| Compound | Symmetry | System | Method | Remark | Result | lab value |
|---|---|---|---|---|---|---|
| Sn4Ge7Si | P3m1 | +1.6% biaxial strain in the (0001) plane | LDA | - | theoretical band gap 0.00 eV | - |
| ordered GeTe0.25Se0.75 | R3m | under 8 GPa pressure | PET-OMAD-S (machine-learned potential) | - | volume 20.5 Å³/atom | - |
| FeCdKF6 | Imma | - | PBE+U | - | formation energy -2.71 eV/atom | - |
| SnHfPb2O6 | P4/mmm | - | MS2 | - | theoretical smallest direct gap 2.507 eV | - |
| CuAl | Pm-3m | under 6 GPa pressure | r2SCAN | - | density of states within about 0.2 eV of the Fermi level 0.271 states/eV per atom | - |
| rutile SnO2 | P42/mnm | - | HSE06 | - | theoretical band gap 2.84 eV | band gap = 3.59 eV |
| ReCsSe4 | I4_1/amd | - | MACE-MPA-0+D3(BJ) (machine-learned potential) | without LO-TO splitting | highest zone-center phonon frequency 285 cm-1 | - |
| Ge3C | P2/m | -1.2% equibiaxial strain in (001) | r2SCAN | - | longest distance from C to its first shell of neighbours 1.512 Å; strain normal to the (001) plane 0.826 % | - |
| ZrNbN2 | P-6m2 | +3% biaxial strain in the (0001) plane, other dimensions held | PBE | - | lowest optical phonon at the zone centre (negative if imaginary) 130.0 cm⁻¹ | - |
| CuAgCeGe2 | I-4m2 | - | PBE | - | volume 19.3 Å³/atom | - |
| MnTl2I6O18 | R-3 | - | PBE+U | - | lattice constant a 11.60 Å; lattice constant c 11.66 Å | - |
| PdCoFe | P3m1 | - | MACE-MPA-0 (machine-learned potential) | - | shear modulus (Hill average) 62.85 GPa; Young's modulus (Hill average) 166.1 GPa; elastic constant C11 251.8 GPa; elastic constant C12 105.9 GPa; elastic constant C13 94.42 GPa; elastic constant C33 305.1 GPa | - |
| ordered In0.5Ga0.5N | R3m | -1% strain applied along the [0001] axis | PET-OMat-S (machine-learned potential) | - | volume 13.8 Å³/atom | - |
| AgIr8La3 | R3m | -0.75% equibiaxial strain in (0001) | PET-MAD-S 1.6 (machine-learned potential) | - | energy relative to the unstrained cell 1.809 meV/atom; mean in-plane stress, positive in tension -2.098 GPa | - |
| BaSrTi2O6 | Amm2 | - | r2SCAN | - | theoretical band gap 2.49 eV | Ba0.5Sr0.5TiO3 (alloy, Pm-3m): optical gap = 3.96 eV (film) |
| Sn2AgCu2 | P3m1 | - | PBEsol | - | volume 18.2 Å³/atom | - |